Simulation summary

| Compound | Symmetry | Case | measured | Theory | Remark | Highest phonon wavenumber at q = 0 (without LO–TO splitting) [1/cm] |
|---|---|---|---|---|---|---|
| NbW | Fd-3m | - | - | DFT (LDA) | without LO-TO splitting | 260 |
| Sc2NiBi | Amm2 | - | - | PET-OMat-S (machine-learned potential) | without LO-TO splitting | 214 |
| Au2AgZn | P4/mmm | under 12 GPa | - | PET-MAD-S 1.6 (machine-learned potential) | without LO-TO splitting | 208 |
| Ca2LaTaO6 | R-3 | - | - | r2SCAN+D3(BJ)-ATM | without LO-TO splitting | 770 |
| Sn4PbSe5 | I4/m | under 4 GPa | - | DFT (LDA) | without LO-TO splitting | 146 |
| La2Rh3Ge | R-3m | under biaxial strain of -1.5% in the (0001) plane | - | PET-OMat-S (machine-learned potential) | without LO-TO splitting | 243 |
| Rb2Li2TeSe | Imma | +2% strain applied along the [001] axis | - | DFT (r2SCAN) | without LO-TO splitting | 338 |
| Co7In | Fm-3m | - | - | DFT (r2SCAN) | without LO-TO splitting | 313 |
| zinc-blende CdSe | F-43m | +3% uniaxial strain along [110] | unstrained CdSe (zincblende, F-43m): zone-centre TO phonon = 169 cm⁻¹ (300 K) | hybrid DFT (HSE06) | without LO-TO splitting | 162 |
| CaNi3Al2 | P6/mmm | under 8 GPa | - | DFT (LDA) | without LO-TO splitting | 446 |
| LaThN2I | P2_1/m | under 2 GPa | - | DFT (PBEsol) | without LO-TO splitting | 604 |
| Mg2HgZn2Se5 | R3m | - | - | DFT (PBEsol) | without LO-TO splitting | 319 |
| IrAgCu2 | P2/m | - | - | PET-OMat-S (machine-learned potential) | without LO-TO splitting | 235 |
| HfS3 | P2_1/m | +4.5% strain along the [010] axis, no transverse cell relaxation | unstrained HfS3 (P21/m): highest zone-centre phonon = 525 cm⁻¹ (Bu diatomic S-S stretch, infrared transmission) | rVV10 | without LO-TO splitting | 494 |
| Li2Ba2ZrS5 | C2/m | under biaxial strain of +1% in the (001) plane | - | DFT (PBEsol) | without LO-TO splitting | 450 |
| FeIn3 | P4_2/mnm | in the RuIn3 lattice | - | DFT (PBEsol) | without LO-TO splitting | 209 |
| HfNb3CN3 | Pm-3m | - | - | DFT (PBEsol) | without LO-TO splitting | 564 |
| SrCa2SSe2 | Immm | - | - | hybrid DFT (HSE06) | without LO-TO splitting | 220 |
| GaO | Immm | - | - | DFT (PBEsol) | without LO-TO splitting | 561 |
| MgSe | P4_2/mnm | under 3 GPa | - | DFT (r2SCAN) | without LO-TO splitting | 335 |
| CaGa2SiN4 | I-42m | under 3 GPa | - | DFT (PBEsol) | without LO-TO splitting | 843 |
| SrLiSi | P63/mmc | - | - | PET-OMat-S (machine-learned potential) | without LO-TO splitting | 342 |
| CdTe | P42/mnm | - | CdTe (F-43m): highest zone-centre phonon = 141 cm⁻¹ (Raman scattering) | DFT (PBEsol) | without LO-TO splitting | 162 |
| Cs2Mg2AsSb | P4mm | - | - | N12 | without LO-TO splitting | 263 |
| ordered GaAs0.25P0.75 | I-42m | - | - | hybrid DFT (HSE06) | without LO-TO splitting | 382 |
| In2Ga4P3Sb3 | P3m1 | - | - | PET-OMat-S (machine-learned potential) | without LO-TO splitting | 335 |
| V4PtZn | P4/mmm | - | - | BEEF-vdW | without LO-TO splitting | 301 |
| ZrAgNi4 | F-43m | - | - | DFT (r2SCAN) | without LO-TO splitting | 362 |
| Ba2CdTeO6 | R-3 | +3.6% (0001) biaxial strain, out-of-plane dimension fixed | unstrained Ba2CdTeO6 (Fm-3m): highest zone-centre phonon = 745 cm⁻¹ (powder, Raman) | r2SCAN+D3(BJ)-ATM | without LO-TO splitting | 663 |
| 8H-ZnS | - | under biaxial strain of -3.6% in the (10-10) plane | unstrained ZnS (F-43m): highest zone-centre phonon = 277.5 cm⁻¹ (16 K, Raman scattering) | DFT (r2SCAN) | without LO-TO splitting | 364 |
| Sc4AsSb2Bi | P2/m | -2.4% biaxial strain in the (001) plane | - | DFT (r2SCAN) | without LO-TO splitting | 271 |
| WRu2Zn | Fm-3m | under 7.5 GPa | - | DFT (PBEsol) | without LO-TO splitting | 258 |